Experiment gives Hf1 O2 (phase not stated) a formation enthalpy of -1118 kJ/mol (298 K).
Q: What does hybrid DFT (HSE06) give for tetragonal Hf1 O2 (P4/nmm, no. 129)?
A: The E_form is -3.4 eV atom⁻¹.

Task: estimate the DFT (PBE) result for orthorhombic Ba1 Ni1 O5 Y2 (Immm, no. 71).
Answer: net magnetic moment μ 0.0 μB per atom

Q: What does DFT (r2SCAN) give for Ta4BeB7 (Cmm2)?
A: The net magnetic moment μ is 0.0 μB per atom.

Q: What does DFT (r2SCAN) give for tetragonal Fe2 Na2 O1 Se2 (I4/mmm, no. 139)?
A: The ρ is 4.51 g cm⁻³, the E_compound − E_competing phases is 56 meV per atom and the atomization energy per atom is 3.82 eV atom⁻¹.

Task: estimate the DFT (r2SCAN) result for hexagonal Cd1 Ge1 Na2 (P6₃/mmc, no. 194).
Answer: atomic volume 24 A^3/atom

Task: estimate the DFT (r2SCAN) result for trigonal Cu7 Na2 S6 (P3m1, no. 156).
Answer: ρ 4.48 g cm⁻³, atomization energy per atom 3.60 eV atom⁻¹ and DOS at EF 0.454 per eV per atom

Q: What does r2SCAN+rVV10 give for triclinic Cd13 Sb10 (P1̄, no. 2)?
A: The atomic volume is 28 A^3/atom.

Task: estimate the r2SCAN+rVV10 result for Tl2PdI4 (P21/c).
Answer: atomic volume 35 A^3/atom

Task: estimate the PBEsol+DMFT at 600 K result for monoclinic Mn5 O6 (C2/m, no. 12) (double counting: following, kelvin: 600).
Answer: magnetic-ion share of the DMFT DOS at the gap edge where that share is smaller (0 if gapless or if a wide band sets the gap) 36 % and site-averaged persistent magnetic moment μ_Mn in DMFT 4.4 μ_B

Q: What does hybrid DFT (HSE06) give for hexagonal Li1 Lu1 O2 (P6₃mc, no. 186)?
A: The net magnetic moment μ is 0.0 μB per atom.

Q: What does DFT (r2SCAN) give for Ti2FeIr4Zn (P4/mmm)?
A: The net magnetic moment μ is 0.6 μB per atom.

Task: estimate the r2SCAN+rVV10 result for trigonal Hg3 Mn2 Se3 (P3̄m1, no. 164).
Answer: max. atomic moment 4.12 μ_B, saturation magnetization 0.00 T, magnitude of the spin polarization at the Fermi level 0.0 % and E(lowest non-FM order) − E(FM) -11.2 meV per magnetic atom

Q: What does DFT (r2SCAN) give for monoclinic Cr5 Te8 Tl1 (C2/m, no. 12)?
A: The max. atomic moment is 3.24 μ_B, the saturation magnetization is 0.46 T, the magnitude of the spin polarization at the Fermi level is 99 % and the E(lowest non-FM order) − E(FM) is 15 meV per magnetic atom.

Task: estimate the r2SCAN+U result for monoclinic Ca2 Co1 Fe1 O6 (P2₁/c, no. 14).
Answer: atomic volume 11 A^3/atom

Task: estimate the r2SCAN+U result for monoclinic Co3 Fe6 Ge3 O16 (Cm, no. 8).
Answer: atomic volume 11 A^3/atom

Experimentally, Au1 Cl4 Rb1 (C2/c) has an optical gap of 2.37 eV (layered ABX4 type, monoclinic, powder absorption spectroscopy).
Q: What does HSE06 with spin-orbit coupling give for monoclinic Au1 Cl4 Rb1 (C2/c, no. 15)?
A: The calculated energy gap is 3.2 eV.